Calculated properties

Cu3Au-type TiIr3 by GGA-PBEsol -> elastic constant C44 254.5 GPa, Poisson's ratio (Hill average) 0.260, longitudinal speed of sound in a polycrystal 5.607 km/s, transverse speed of sound in a polycrystal 3.194 km/s, elastic Debye temperature 437.6 K
GeSiC2 (P-4m2), +1% uniaxial strain along [001], other dimensions held by vdW-DF-cx -> hole mass (harmonic mean over directions) 0.403 m_e, energy relative to the unstrained cell 1.182 meV/atom, uniaxial stress, positive in tension 3.389 GPa
tetragonal rubidium (I4/mmm, no. 139) by GGA-PBEsol -> resistivity times mean free path, ρλ (in the basal plane) 24.79 10⁻¹⁶ Ω m², resistivity times mean free path, ρλ (along c) 24.78 10⁻¹⁶ Ω m², energy relative to the bcc structure -0.68 meV/atom
palladium, ε_biax = +1.5% in the (001) plane by r²SCAN -> volume 15.0 Å³/atom [measured: unstrained Pd (Fm-3m): volume 14.75 Å³/atom (diffraction)]
tetragonal InAlP2 (P-4m2, no. 115) by B3PW91 -> computed band gap 2.78 eV [measured: Al0.5In0.5P (alloy, F-43m): smallest direct gap 2.69 eV (film, 5 K)]
trigonal CaGaSnH (P3m1, no. 156) by GGA-PBEsol -> shear modulus (Hill average) 33.02 GPa, Young's modulus (Hill average) 80.28 GPa, elastic constant C11 119.0 GPa, elastic constant C12 36.43 GPa, elastic constant C13 21.25 GPa
BNO4 (I-4) by PET-OMAD-S (machine-learned potential) -> shear modulus (Hill average) 106.0 GPa, Young's modulus (Hill average) 246.8 GPa, elastic constant C11 264.3 GPa, elastic constant C12 -6.61 GPa, elastic constant C13 90.30 GPa, elastic constant C33 242.2 GPa
InGaN2 (R3m) by HSE06@PBE -> computed band gap 1.21 eV [measured: In0.5Ga0.5N (alloy, wurtzite, P63mc): band gap 1.75 eV (film, 295 K, optical absorption)]
cubic lithium antimonide (Fm-3m, no. 225), -0.75% [111] uniaxial strain by r²SCAN -> energy relative to the unstrained cell 0.461 meV/atom, uniaxial stress, positive in tension -0.808 GPa
tetragonal ScInN2 (P4/mmm, no. 123) by PET-OMat-S (machine-learned potential) -> lowest optical phonon at the zone centre (negative if imaginary) 152.5 cm⁻¹
trigonal NiCuAl (P3m1, no. 156) by GGA-PBEsol -> elastic constant C13 97.02 GPa, elastic constant C33 306.3 GPa, elastic constant C44 58.95 GPa, Drude plasma energy (mean over directions) 5.921 eV, Drude plasma energy (in the basal plane) 5.391 eV, Drude plasma energy (along c) 6.859 eV
HfS2 (P21/c) by PET-OMAD-S (machine-learned potential) -> shear modulus (Hill average) 43.10 GPa, Young's modulus (Hill average) 106.8 GPa, Poisson's ratio (Hill average) 0.238, longitudinal speed of sound in a polycrystal 4.256 km/s, transverse speed of sound in a polycrystal 2.494 km/s, elastic Debye temperature 306.5 K
2H-silicon carbide, ε_biax = +4.5% in the (10-10) plane, all other strains zero by GFN1-xTB (tight binding) -> computed smallest direct gap 3.895 eV [measured: unstrained SiC (cubic, F-43m): smallest direct gap 6.0 eV (300 K)]
hexagonal YAgO2 (P6_3/mmc, no. 194) by GGA-PBEsol -> volume 16.1 Å³/atom
silver, ε_biax = -2% in the (001) plane by GGA-PBEsol -> density 10.87 g/cm³, mean distance to the nearest neighbour 2.809 Å, shortest distance from Ag to its first shell of neighbours 2.809 Å, longest distance from Ag to its first shell of neighbours 2.883 Å, strain normal to the (001) plane 3.107 % [measured: unstrained Ag (Fm-3m): density 10.5 g/cm³ (bulk)]
wurtzite ZnS (P63mc) by HSEsol -> computed smallest direct gap 3.407 eV [measured: band gap 3.91 eV (2H, 2 K, gap at Gamma)]
cubic KLi3I4 (Pm-3m, no. 221) by GGA-PBEsol -> mean electronic relative permittivity 3.777, long-wavelength refractive index (mean over directions) 1.944, birefringence (extraordinary less ordinary index) 0.000
zinc-blende CdTe (F-43m), -3% uniaxial strain along [111] by PBE0 -> computed smallest direct gap 2.039 eV [measured: unstrained CdTe (sphalerite, F-43m): band gap 1.5 eV (at Γ)]
Ga3AlAs4 (I-42m) by PBEsol+D3(BJ) -> electron effective mass 0.06 m_e
VZrTi2N2 (Amm2) by GGA-PBEsol -> density of states within about 0.2 eV of the Fermi level 0.540 states/eV per atom, Drude plasma energy (mean over directions) 3.322 eV, resistivity times mean free path, ρλ (mean over directions) 15.10 10⁻¹⁶ Ω m²
CaCl2-type calcium bromide (Pnnm, no. 58) by PBE0@PBE -> computed band gap 6.76 eV
hexagonal RuCu (P-6m2, no. 187) by r²SCAN -> resistivity times mean free path, ρλ (in the basal plane) 4.251 10⁻¹⁶ Ω m², resistivity times mean free path, ρλ (along c) 6.218 10⁻¹⁶ Ω m²
tetragonal CdSnS2 (P-4m2, no. 115), in the unit cell of CdZnS2 by MS2 -> mean Fermi velocity 3.243 10⁵ m/s
RuAl (P63/mmc) by LDA -> volume 13.5 Å³/atom [measured: RuAl (Pm-3m): volume 13.39 Å³/atom (diffraction)]